DFT results

Bi2Te3 in R-3m, -1.2% biaxial strain in the (0001) plane by PBE+D3 → volume 34 Å³/atom; vs lab value: unstrained Bi2Te3 (R-3m): volume = 33.87 Å³/atom (diffraction)
ordered GaSb0.875As0.125 in F-43m, cubic by SevenNet-l3i5 (machine-learned potential) → volume 29 Å³/atom
Sb3O7F in Cmmm, orthorhombic, +1% biaxial strain in the (010) plane by PBE → volume 13 Å³/atom
CSi5 in P31m, trigonal by GFN1-xTB (tight binding) → volume 18 Å³/atom
SnCuO2 in P4mm by LDA+SOC → volume 14 Å³/atom
TiGeC2 in P6_3mc, hexagonal by PET-MAD-S 1.6 (machine-learned potential) → volume 13 Å³/atom
CrFePtNi in P4mm, tetragonal by PET-OMat-S (machine-learned potential) → volume 13 Å³/atom
ordered Ba0.5Sr0.5Hf0.5Zr0.5O3 in F-43m, cubic by r²SCAN+D3(BJ)-ATM → volume 14 Å³/atom
NbCoPb in F-43m, +1.5% biaxial strain in the (110) plane by PBE → volume 19 Å³/atom
ordered Cd0.5Zn0.5S0.5Se0.5 in P3m1, trigonal by PBEsol → volume 24 Å³/atom
diamond-cubic Ge in Fd-3m, cubic by LDA → volume 22 Å³/atom; vs lab value: volume = 22.64 Å³/atom (298 K, diffraction)
Co4NiIrCu2 in P2/m, monoclinic by PET-OMat-S (machine-learned potential) → volume 12 Å³/atom
Ge2In2STe4 in Cm, monoclinic by PBEsol → volume 27 Å³/atom
Pd6Si2Ge in P-62m, hexagonal by SevenNet-0 (machine-learned potential) (remark: doubtful: it relaxed to a cell whose proportions differ from the given one's by over 8%) → volume 15 Å³/atom
fcc Cu by LDA → volume 11 Å³/atom; vs lab value: volume = 11.79 Å³/atom (293 K, diffraction)
ordered AlSe0.5S0.5 in P-6m2, hexagonal, -0.75% biaxial strain in the (0001) plane by PBE+D3(BJ) → volume 23 Å³/atom